Computed values

alpha-Al2O3 (R-3c); r2SCAN+rVV10; longitudinal speed of sound 11.0 km/s; transverse speed of sound 6.45 km/s; Debye temperature 1043 K [measured: longitudinal speed of sound = 10.845 km/s (polycrystal, 298 K, sintered, ultrasonic interference), transverse speed of sound = 6.4 km/s (ceramic, 298 K, density 3.90 g/cm3), Debye temperature = 1040 K (corundum, approximate value)]
spinel Cr$_2$CdSe$_4$ (#227); LAK; calculated least direct gap 1.41 eV [measured: band gap = 1.3 eV (spinel, 298 K, approximate)]
CdCs$_2$Ge$_3$Se$_8$ (#19); vdW-DF3-opt2; formation energy -0.62 eV/atom
CuAl2-type NiZr$_2$; DFT-LDA; volume 17.1 Å³/atom [measured: volume = 18.47 Å³/atom (diffraction)]